Simulation summary

When CaSiTeO6 in No. 188 (+4.5% uniaxial strain parallel to [0001]) is calculated with HSE06, the calculated E_g is 5.44 eV.
When SiGeCl4 in Pmn21 is calculated with PET-OMat-S+D3(BJ) (machine-learned potential), the volume per atom is 28.8 Å^3/atom.
When PbN3Cl in No. 11 is calculated with r2SCAN, the smallest first-neighbour distance of chlorine is 2.941 Å and the largest Cl–ligand distance in the first coordination shell is 3.528 Å.
When Cs2SrZnBr6 in No. 225 is calculated with HSE06 (remark: without LO-TO splitting), the highest-frequency Γ mode without LO–TO splitting is 173 cm-1.
We ran PBEsol on LaPtBiO6 in No. 149 and found that its G_Hill is 47.72 GPa, its isotropic Young's modulus in the Voigt–Reuss–Hill (VRH) scheme is 127.8 GPa, its elastic stiffness constant C11 is 224.0 GPa, its elastic stiffness constant C12 is 123.6 GPa and its elastic stiffness constant C13 is 101.8 GPa.
We ran SevenNet-l3i5 (machine-learned potential) on MgZr2Al in No. 123 (remark: without LO-TO splitting) and found that its highest-frequency Γ mode without LO–TO splitting is 294 cm-1.
We ran HISS on rutile SnO2 in P42/mnm and found that its lowest Γ-point phonon frequency excluding acoustic modes (imaginary reported as negative) is 139.3 cm-1.
We ran SevenNet-0 (machine-learned potential) on Sc3Ru2Pt in P4/mmm and found that its G_Hill is 32.22 GPa, its isotropic Young's modulus in the Voigt–Reuss–Hill (VRH) scheme is 90.44 GPa, its elastic stiffness constant C11 is 214.5 GPa, its elastic stiffness constant C12 is 131.2 GPa, its elastic stiffness constant C13 is 129.1 GPa and its elastic stiffness constant C33 is 198.6 GPa.
When Sr5CaAg4Hg2 in C2/m is calculated with r2SCAN (remark: without LO-TO splitting), the highest-frequency Γ mode without LO–TO splitting is 151 cm-1.
When NbTi2InB in No. 123 is calculated with PET-OMat-S (machine-learned potential), the enthalpy of formation is -0.31 eV/atom.
We ran PET-OMat-S (machine-learned potential) on In3GaAs3Sb in Pm (+1.5% uniaxial strain along [001], other dimensions held) and found that its total energy per atom referenced to zero strain is 1.799 meV per atom and its uniaxial tensile stress (negative in compression) is 1.270 GPa.
We ran PBEsol on NbVN2 in No. 44 and found that its largest Nb–ligand distance in the first coordination shell is 2.155 Å.
When AgSnGaF6 in No. 149 (using the NaSnGaF6 cell parameters) is calculated with r2SCAN, the lowest Γ-point phonon frequency excluding acoustic modes (imaginary reported as negative) is -85.96 cm-1, the mean high-frequency relative permittivity is 3.005, the n_avg (long-wavelength limit, mean over directions) is 1.733 and the signed birefringence (n_ε − n_ω) is 0.004.
When MgNiO2 in No. 123 is calculated with LDA, the net spin moment is 0.00 μ_B/atom.
When BaMg in No. 63 is calculated with PBEsol, the ρ is 3.342 g/cm3, the average nearest-neighbor distance is 3.483 Å, the cell parameter a is 4.100 Å, the b-axis length is 13.84 Å, the cell length c is 5.663 Å and the ⟨d⟩ from the Mg site to its 2 NNs is 3.315 Å.
We ran N12 on Ca2AlVO6 in No. 225 and found that its G_Hill is 115.3 GPa, its isotropic Young's modulus in the Voigt–Reuss–Hill (VRH) scheme is 288.9 GPa, its elastic stiffness constant C11 is 326.1 GPa, its elastic stiffness constant C12 is 128.5 GPa and its elastic stiffness constant C44 is 127.9 GPa.
When WNi3Ga2 in No. 123 is calculated with HSE06 (remark: without LO-TO splitting), the highest-frequency Γ mode without LO–TO splitting is 237 cm-1.
When Cs2Pd2PtSe4 in No. 69 (+1.5% isotropic strain within the (010) plane) is calculated with r2SCAN (remark: without LO-TO splitting), the highest-frequency Γ mode without LO–TO splitting is 236 cm-1.
We ran r2SCAN on Ba2Zn2SiAl in P-6m2 (on the lattice of Ba2Zn2SiSn) and found that its average nearest-neighbor distance is 2.919 Å and its ⟨d⟩ from the Al site to its 3 NNs is 2.613 Å.
When SnWPt2S4Se4 in C2/m is calculated with rVV10, the enthalpy of formation is -0.43 eV/atom.
When ScBiS3 in No. 161 (-1.6% uniaxial strain parallel to [1-100]) is calculated with r2SCAN, the volume per atom is 23.9 Å^3/atom.
We ran PBEsol on KBe2BO3F2 in No. 155 (-1.5% isotropic strain within the (10-10) plane) and found that its volume per atom is 11.6 Å^3/atom. In the lab, unstrained KBe2BO3F2 (R32) shows a volume of 11.78 Å³/atom (diffraction).
We ran AM05 on ZnSnSb2 in I-42d (+3.6% biaxial strain in the (001) plane, other dimensions held) and found that its calculated E_g is 0.00 eV. Measurements on unstrained ZnSnSb2 (chalcopyrite, I-42d) find a band gap of 0.4 eV.
When LaY2Ga in No. 25 is calculated with PBEsol (remark: without LO-TO splitting), the highest-frequency Γ mode without LO–TO splitting is 167 cm-1.